La-Y-Ru-Sn compound LaYRu6Sn4 (P6/mmm) by vdW-DF2 (remark: doubtful) → magnetization M 0.21 Bohr magnetons per atom
La-Mn-In compound LaMn3In6 (P21/m) by PBE → magnetization M 0.00 Bohr magnetons per atom
Pt-Ni compound PtNi3 (R-3m), ferromagnetic by PBEsol → magnetization M 0.57 Bohr magnetons per atom; vs lab value: Ni0.75Pt0.25 (alloy): saturation moment per atom = 0.44 μB
calcium nickel oxide (CaNi4O8) (R-3m), -3.6% equibiaxial strain in (0001) by PBE → magnetization M 0.14 Bohr magnetons per atom
manganese(II) selenide (Fm-3m) by r2SCAN (remark: not the ground state) → magnetization M 2.50 Bohr magnetons per atom
yttrium cobalt bromide (Y6CoBr10) (P-1) by PBE → magnetization M 0.06 Bohr magnetons per atom
Rh-Co-Pt compound RhCoPt2 (C2/m), uniaxial [001] strain of +2% by r2SCAN → magnetization M 0.94 Bohr magnetons per atom
Mn-Co compound MnCo3 (P4/mmm), -2% equibiaxial strain in (001) by revPBE → magnetization M 2.15 Bohr magnetons per atom; vs lab value: unstrained Co0.75Mn0.25 (alloy, Fm-3m): saturation moment per atom = 0.5 μB (magnetisation)
Mn2FeCo (Pmmm), +1.5% biaxial strain in the (001) plane, other dimensions held by LDA → magnetization M 1.60 Bohr magnetons per atom
strontium manganese vanadium oxide (SrMn2V2O8) (R-3) by PBE+U → magnetization M 0.00 Bohr magnetons per atom
aluminum bismuth iron oxide (AlBiFe2O6) (R3) by RPBE → magnetization M 0.00 Bohr magnetons per atom
tantalum chromium nitride (TaCrN2) (P-6m2) by PBE → magnetization M 0.20 Bohr magnetons per atom